We ran SevenNet-l3i5 (machine-learned potential) on the calcium titanium molybdenum oxide Ca₂TiMoO₆ (space group Fm3̄m) and found that its Voigt–Reuss–Hill shear modulus is 5.45 GPa, its modulus of elasticity (Hill average) is 16.17 GPa, its C11 is 205.9 GPa, its C12 is 157.5 GPa, its C44 is 0.54 GPa and its polycrystalline Poisson's ratio ν (Hill average) is 0.484.
When lead(II) sulfide (space group P6<sub>3</sub>/mmc, no. 194) (initialized in the NiAs-type phase) is calculated with r²SCAN+rVV10, the Voigt–Reuss–Hill shear modulus is 27.63 GPa, the modulus of elasticity (Hill average) is 71.67 GPa, the energy difference ΔE vs. the rock salt (B1) structure is 68.31 meV/atom, the polycrystalline Poisson's ratio ν (Hill average) is 0.297, the longitudinal wave speed c<sub>L</sub> in a polycrystal is 3.579 km/s and the polycrystalline shear wave velocity is 1.923 km/s. In experiments on PbS (Fm-3m), the longitudinal speed of sound is 3450 m/s (300 K, ultrasonic pulse-echo) and the transverse speed of sound is 2.049 km/s (295 K, Voigt-Reuss-Hill average of measured elastic constants). In experiments on PbS (galena, Fm-3m), the shear modulus is 31.9 GPa (single crystal, 298 K), the Young's modulus is 71.5 GPa and the Poisson's ratio is 0.28 (isotropic mean value for mineral).
We ran PET-OMat-S (machine-learned potential) on InBi<sub>2</sub>FeO<sub>6</sub> (space group R3, no. 146) and found that its Voigt–Reuss–Hill shear modulus is 39.56 GPa, its modulus of elasticity (Hill average) is 104.8 GPa, its C11 is 190.2 GPa, its C12 is 112.8 GPa, its C13 is 51.94 GPa and its C33 is 125.6 GPa.
When ordered InP<sub>0.5</sub>Sb<sub>0.5</sub> (space group P-4m2, no. 115) is calculated with PBEsol (remark: doubtful), the Voigt–Reuss–Hill shear modulus is 21.68 GPa, the modulus of elasticity (Hill average) is 57.11 GPa, the C11 is 80.49 GPa, the C12 is 35.03 GPa, the C13 is 40.75 GPa and the C33 is 74.67 GPa.